compound & space group & system & theory & result & measured \\
\hline
titanium chloride (TiCl4) & P2/c & under biaxial strain of -0.8% in the (001) plane & PBE+D3(BJ) & computed band gap 2.4 eV & - \\
ordered Sc0.6Al0.4N & Immm & - & DFT (PBEsol) & electron effective mass 0.31 electron masses & - \\
Sn2K2CS & P3m1 & - & DFT-LDA & volume 23 Å³ per atom & - \\
alpha-PbO2-type SnO2 & - & - & DFT (PBE) & computed band gap 0.9 eV & SnO2 (Pbcn): band gap 3.74 eV (film, optical transmission) \\